formula; symmetry; case; functional; volume per atom [Å3/atom]; experiment
CsAuCl₆; R-3m, #166; -; r2SCAN+rVV10; 28.5; -
La₄Mo₂O₉; I-4, #82; -; PBE; 16.2; -
Cs₂MnP₂O₇; Cm, #8; -; HSE06; 20.4; -
CrWF₆; R3, #146; -; r2SCAN+U; 13.5; -
SrAl2S4; I-4; -; HSE06; 24.5; -
CaPtBe; P63/mmc; no spin; r2SCAN; 18.8; -
CsMo(CO₃)₂; R-3, #148; -; r2SCAN; 14.8; -
Fe₂ClF₅; Imm2, #44; -; r2SCAN+rVV10; 13.8; -
RbBiSnSe3; R3m; -; r2SCAN+rVV10; 30.4; -
Ag2Sn2Te3; P-3m1; -; r2SCAN+rVV10; 28.9; -
SrAlSnH; P4/nmm, #129; -; r2SCAN; 22.1; -
Gd₂PdN₂; I4/mmm, #139; -; PBE; 15.8; -
ZrRhP; Pnma, #62; -; r2SCAN; 15.3; -
Cs₃RhTl₄; Cccm, #66; -; r2SCAN; 39.1; -
Li₂BaSn; Pmmn, #59; -; PBE; 28.6; -
TiO₂; Imma, #74; -; r2SCAN; 16.7; TiO2 (P42/mnm): volume 10.39 Å³/atom (diffraction)
Na3NbSe4; R3c; -; PBE; 26.8; -
CsAlF₄; I4₁/amd, #141; -; HSE06; 23.4; CsAlF4 (P-62m): volume 16.12 Å³/atom (diffraction)
LaCeAl₂O₆; R32, #155; -; r2SCAN; 10.8; -
Zr₃N₃IF₃; P-1, #2; -; r2SCAN+rVV10; 17.8; -
RbTaB2O6; Cm; -; PBE; 14.8; -
ScSi₂; Cmcm, #63; -; r2SCAN; 16.8; ScSi2 (P6/mmm): volume 14.97 Å³/atom (diffraction)
Tl₂ZnSnSe₄; I-42m, #121; -; r2SCAN+rVV10; 26.8; -
NaMnO2; I41/amd; -; r2SCAN+U+rVV10; 10.5; NaMnO2 (C2/m): volume 10.70 Å³/atom (diffraction)
Ba₂BiInS₅; Cmc2₁, #36; -; r2SCAN+rVV10; 27.2; volume 27.36 Å³/atom (293 K, diffraction)
double perovskite Ba₂CaTeO₆; -; -; HSE06; 14.8; -
NiBe₇C₂; I4/mmm, #139; -; r2SCAN; 7.4; -
SrCaRh4As4; P4/mmm; no spin; r2SCAN; 19.2; -
CoO(OH); R3m; no spin; r2SCAN; 7.7; CoO(OH) (P63/mmc): volume 7.77 Å³/atom (diffraction)
MnOsAs; P-62m, #189; -; PBE; 14.9; -
UOs₂B₂; I4/mmm, #139; -; r2SCAN; 14.0; -
Cs2CoCl5; P4/mmm; -; r2SCAN+U+rVV10; 31.5; -